Simulation summary

compound  space group  system  experimental value  method  remark  theoretical band gap Eg [eV]
anatase-type ZrO2  I41/amd  -  ZrO2 (P21/c): band gap 5.5 eV  GW (G₀W₀@PBE)  -  5.65
rock-salt InN  -  -  InN (wurtzite, P63mc): band gap 0.7 eV (298 K, approximate)  LDA  -  0.24
MgPb2Zn5Te8  P3m1  on the lattice of MgCd2Zn5Te8  -  PBEsol  -  0.46
monoclinic SnSi3CGe3  Cm  -2.25% biaxial strain in the (001) plane, other dimensions held  -  HSE06@PBE  -  0.57
2H-MoSSe  P63mc  -  MoSSe (Janus 1H monolayer, P3m1): optical gap 1.75 eV (monolayer, 77 K, photoluminescence)  LDA  -  0.73
2H-GaSb  -  -1% uniaxial strain along [11-20]  GaSb (P63mc): band gap 0.84 eV (nanostructure, monochromated valence EELS onset)  PBEsol  -  0.00
rhombohedral Li7Ag2N3  R-3m  +1.8% shear strain between [1-100] and [0001]  -  PBE0@PBE  -  2.20
rhombohedral K4BePAs  R3m  +3.38% shear strain between [1-100] and [0001]  -  HSE06@PBE  -  1.59
tetragonal Ba2ZrPbO6  P4/mmm  +2% uniaxial strain along [110]  -  WC  -  0.53
rhombohedral HgPI  R3m  -  -  PBE+D3  -  0.00
trigonal Sn2GeTe3  P-3m1  -  -  PBE+D2  -  0.00
orthorhombic Nb4CN3  Cmmm  +2.25% shear strain between [001] and [010]  -  PBEsol  -  0.00
trigonal Mg3P2  P-3m1  -0.5% biaxial strain in the (0001) plane  unstrained Mg3P2 (Ia-3): band gap 1.6 eV (approximate value)  PBE+D3  -  1.21
Al2Ga2PSb3  Amm2  at 1.5 GPa  -  HSE06@PBE  doubtful: the step to a band edge, which was taken from another method's bands, may not hold here  0.86
trigonal ScGa4AlN6  P3m1  -  -  PBE  -  2.19
orthorhombic Mg2Cd2SeTe3  Amm2  +2% uniaxial strain along [001]  -  revPBE  -  1.21
W3MoSe8  Imm2  +1% biaxial strain in the (001) plane  -  optB88-vdW  -  0.87
MoSe2  -  sheet, +1% uniaxial strain along a shortest lattice vector, other dimensions held  -  HSE03  -  1.69
monoclinic VPtS4  C2/m  -  -  vdW-DF2  -  0.00
monoclinic Pb8Cd2S5Te5  Cm  +2% uniaxial strain along [100]  -  revPBE  -  0.94
tetragonal SiGe5  I-4m2  at 1.5 GPa  -  LDA  -  0.43
Ru3RhN  Pm-3m  -  -  r²SCAN  -  0.00
cubic SnS  Fm-3m  on the lattice of GeS  unstrained SnS (phase not stated): band gap 1.1 eV (indirect, bulk)  r²SCAN  -  0.00
tetragonal LiBeP  P4/nmm  +1% biaxial strain in the (001) plane  -  HSE06  -  1.84
bcc V  -  at 3 GPa  V (Im-3m) at ambient pressure: band gap 0 eV (a metal, no gap)  RPBE  -  0.00
rhombohedral ZnSnO3  R32  -1.2% biaxial strain in the (0001) plane  ZnSnO3 (phase not stated): band gap 3.5 eV (1e+20 carriers per cm³)  HSE06@PBE  -  2.81
cubic Sr2TiSnO6  Fm-3m  -  -  HSEsol  -  4.68
Pb2GeS3  P-3m1  +2.4% biaxial strain in the (0001) plane, other dimensions held  -  AM05  -  0.15
SeMoO6  P4/mmm  at 7.5 GPa  -  PBEsol  -  0.00
zinc-blende ZnS  F-43m  -  band gap 3.8 eV (cubic, single crystal)  B3LYP  -  3.63
orthorhombic WTi2VS8  Cmm2  +3.6% biaxial strain in the (001) plane  -  GFN1-xTB (tight binding)  doubtful: it relaxed to a cell whose proportions differ from the given one's by over 8%  0.00
lithium formate monohydrate (LiCH3O3)  -  -  -  PBEsol0  -  7.88